LaRhGa6 in P4/mmm / HSE03 / volume per atom: 18.9 Å³ per atom
InGa2AlSb4 in I-4, +2% uniaxial strain along [110] / PET-MAD-S 1.6 (machine-learned potential) / volume per atom: 30.8 Å³ per atom
rutile-type IrO2, +1.5% uniaxial strain along [001] / optB88-vdW / volume per atom: 11.0 Å³ per atom; vs observed: unstrained IrO2 (P42/mnm): volume 10.68 Å³/atom (diffraction)
PdPt7In4 in P-1 / GGA-PBEsol / volume per atom: 16.4 Å³ per atom